With DFT (r2SCAN), we obtain for YNiZnGe2 [I-4m2] a volume per atom of 16.8 Å³/atom.
With DFT (r2SCAN), we obtain for BaNi3P3 [Pm-3n] a volume per atom of 17.3 Å³/atom.
Experiment gives Cu2TiIn (Fm-3m) a volume of 15.05 Å³/atom (diffraction). With DFT (r2SCAN), we obtain for Heusler Cu2TiIn a volume per atom of 14.9 Å³/atom.
Calculations on Nb2Ni3B2 [Cmmm] with DFT (r2SCAN) yield a volume per atom of 11.1 Å³/atom.
Calculations on Rb3Ag2NiBr9 [P-3m1] with r2SCAN+U+rVV10 yield a volume per atom of 29.2 Å³/atom.
With DFT (r2SCAN), we obtain for Ag4BiF10 [I4/m] a volume per atom of 13.8 Å³/atom.
In the lab, C4H5CdN2O4P (P21/c) shows a volume of 11.02 Å³/atom (293 K, diffraction). Calculations on C4H5CdN2O4P [P2_1/c] with r2SCAN+rVV10 yield a volume per atom of 10.6 Å³/atom.
With DFT (r2SCAN), we obtain for Na4Cr3USe8 [R-3m] a volume per atom of 22.4 Å³/atom.
Calculations on La4SnTe2Se [P2/m] with r2SCAN+rVV10 yield a volume per atom of 32.9 Å³/atom.
Calculations on CaSc(BO3)2 [R-3] with DFT (r2SCAN) yield a volume per atom of 11.3 Å³/atom.
With r2SCAN+U, we obtain for Cs3UF8 [P6_3mc] a volume per atom of 21.3 Å³/atom.
Calculations on CePdH4 [Cmcm] with DFT (r2SCAN) yield a volume per atom of 10.3 Å³/atom.